At the DFT (PBEsol) level, orthorhombic TiWAs₂ (Imm2) (-1% biaxial strain in the (010) plane) shows an average volume per atom of 15.9 Å³/atom.

At the HSE03 level, Mn2TeSe (P3m1) (spins alternating (11-20) planes) shows a magnetic moment per atom of 0.00 μ_B/atom.

According to GW (G₀W₀@PBEsol), AlInGa2S6 (R3) (-1.5% uniaxial strain along [11-20]) has a calculated band gap of 1.97 eV.

At the PET-OMat-S (machine-learned potential) level, monoclinic W₃Mo₅N₈ (Pm) shows an E_f of -0.40 eV atom⁻¹.

According to GW (G₀W₀@PBE), orthorhombic HfGeSi₂O₈ (Immm) has a calculated minimum direct energy gap of 4.742 eV.

At the DFT (PBEsol) level, Sc2CaHfO6 (R3) shows an electron effective mass m* of 2.27 m0.

According to rev-vdW-DF2, wurtzite gallium monophosphide (P6₃mc) (at 1.5 GPa) has an average volume per atom of 20.1 Å³/atom. In experiments on GaP (F-43m) at ambient pressure, the volume is 20.24 Å³/atom (diffraction).

According to r2SCAN meta-GGA, tetragonal HgZn (P4/mmm) has a lowest Γ-point phonon frequency excluding acoustic modes (imaginary reported as negative) of 49.69 cm^-1.

According to MACE-MPA-0 (machine-learned potential), tetragonal rutile tin(IV) oxide (+2% biaxial strain in the (001) plane, other dimensions held) has a total energy per atom referenced to zero strain of 10.48 meV/atom and an avg. in-plane stress (+ = tension) of 6.340 GPa.

At the DFT (PBEsol) level, rhombohedral CdMnSeTe (R3m) (spins alternating (0001) planes) shows a largest atomic spin magnetic moment of 4.276 μB and an energy referenced to the solution from a ferromagnetic initial guess of -14.10 meV per Mn atom.

According to mBJ, rhombohedral HfSi₅N₈ (R-3m) (on the lattice of GeSi5N8) has a calculated minimum direct energy gap of 3.080 eV.

According to rSCAN, LaAlH6 (R-3m) (+0.5% biaxial strain in the (0001) plane) has a calculated minimum direct energy gap of 3.482 eV.